Computed values

- tetragonal SnAl$_{2}$S (I-42d): LAK mean atomic volume 26 Å^3/atom
- orthorhombic Al$_{3}$Ru$_{4}$Ti (Cmcm): PBEsol (remark: doubtful: it relaxed to a cell whose proportions differ from the given one's by over 8%) mean atomic volume 13 Å^3/atom
- orthorhombic IrV$_{5}$ (Cmmm), (100) biaxial strain, ε = +3%: r2SCAN mean atomic volume 14 Å^3/atom
- rhombohedral Ni$_{2}$Co$_{3}$Pd$_{2}$ (R3m), (11-20) biaxial strain, ε = -2%: EAM (force field) mean atomic volume 12 Å^3/atom
- hexagonal Ga$_{4}$Se$_{3}$S (P6$_{3}$mc), uniaxial [1-100] strain of -2.4%: MACE-MPA-0+D3(BJ) (machine-learned potential) mean atomic volume 24 Å^3/atom
- monoclinic iridium monosilicide (IrSi) (P2$_{1}$/c), (001) biaxial strain, ε = -2.4%: PBEsol mean atomic volume 13 Å^3/atom; vs experiment: unstrained IrSi (Pnma): volume 13.99 Å³/atom (diffraction)
- Hg3Zn5S6Te2 (P3m1): Stillinger-Weber (force field) mean atomic volume 24 Å^3/atom
- icosahedral boron arsenide (B$_{6}$As): PET-OMAD-S (machine-learned potential) mean atomic volume 9 Å^3/atom
- trigonal TaSiAs (P3$_{1}$12): r2SCAN mean atomic volume 16 Å^3/atom; vs experiment: TaSiAs (P4/nmm): volume 16.03 Å³/atom (diffraction)
- cubic perovskite NbBaO$_{3}$, (110) biaxial strain, ε = -1%: rMS-RPBEl mean atomic volume 14 Å^3/atom; vs experiment: unstrained NbBaO3 (Pm-3m): volume 13.18 Å³/atom (diffraction)
- orthorhombic InScSi$_{2}$O$_{7}$ (Imma), (001) biaxial strain, ε = -2%: r2SCAN mean atomic volume 9 Å^3/atom
- cotunnite hafnia (Pnma), uniaxial [010] strain of +1%: PBEsol mean atomic volume 10 Å^3/atom; vs experiment: unstrained HfO2 (P21/c): volume 11.53 Å³/atom (diffraction)
- hexagonal Sn$_{2}$In$_{3}$PtSr$_{3}$ (P-62m), uniaxial [0001] strain of +0.5%: r2SCAN mean atomic volume 28 Å^3/atom
- monoclinic strontium pyrotantalate (Sr$_{2}$Ta$_{2}$O$_{7}$) (C2/m): SevenNet-0 (machine-learned potential) mean atomic volume 18 Å^3/atom; vs experiment: Sr2Ta2O7 (Cmc21): volume 13.84 Å³/atom (diffraction)
- hexagonal Co$_{7}$Mo (P-6m2): HSE06 (remark: doubtful: the run may have ended in a false, metastable or unconverged electronic or spin state) mean atomic volume 12 Å^3/atom
- cubic InPd$_{3}$ (Fm-3m): PET-OMat-S (machine-learned potential) mean atomic volume 17 Å^3/atom
- trigonal BiSn$_{2}$Ag$_{6}$Au$_{3}$ (P3m1): PBEsol mean atomic volume 19 Å^3/atom
- tetragonal Sn$_{3}$CdO$_{4}$ (I4mm), under 8 GPa pressure: MACE-MPA-0+D3(BJ) (machine-learned potential) mean atomic volume 15 Å^3/atom
- monoclinic MoV$_{2}$O$_{8}$ (C2): r2SCAN mean atomic volume 13 Å^3/atom; vs experiment: MoV2O8 (Cmm2): volume 13.18 Å³/atom (diffraction)
- orthorhombic CuCo$_{2}$Mg$_{2}$O$_{5}$ (Amm2): PET-OMat-S (machine-learned potential) mean atomic volume 11 Å^3/atom
- orthorhombic Sc$_{3}$LaO$_{6}$ (Imm2), (010) biaxial strain, ε = +0.5%: PBEsol mean atomic volume 12 Å^3/atom
- monoclinic GaB$_{4}$AsSb$_{4}$ (Cm): MACE-MPA-0 (machine-learned potential) mean atomic volume 19 Å^3/atom
- tetragonal AlIr$_{2}$Mn$_{2}$Ti$_{2}$Ge (P-4m2): PBEsol mean atomic volume 13 Å^3/atom
- orthorhombic InLa$_{2}$Te (Pmmm): PBEsol mean atomic volume 33 Å^3/atom
- Ca2Ag2GaSn3 (Cm), at 0.5 GPa: AM05 mean atomic volume 23 Å^3/atom
- hexagonal Fe$_{3}$W$_{2}$As (P6$_{3}$/mmc), spin-parallel state: PBEsol mean atomic volume 12 Å^3/atom
- Co4Ru5 (I4/mmm), +2% uniaxial strain along [110]: PBEsol mean atomic volume 12 Å^3/atom
- trigonal Bi$_{3}$Al$_{2}$Ga (P3m1): PBEsol mean atomic volume 32 Å^3/atom
- monoclinic MoWSSe$_{3}$ (P2$_{1}$/m): vdW-DF2 mean atomic volume 23 Å^3/atom
- α-WLa$_{2}$O$_{6}$: MACE-MPA-0 (machine-learned potential) mean atomic volume 15 Å^3/atom; vs experiment: volume 15.04 Å³/atom (298 K, diffraction)
- tetragonal Cd$_{3}$AuRh$_{4}$ (P4/mmm): PET-OMat-S (machine-learned potential) mean atomic volume 17 Å^3/atom
- triclinic CuY$_{3}$Se$_{6}$ (P-1), uniaxial [001] strain of +3%: PBEsol mean atomic volume 24 Å^3/atom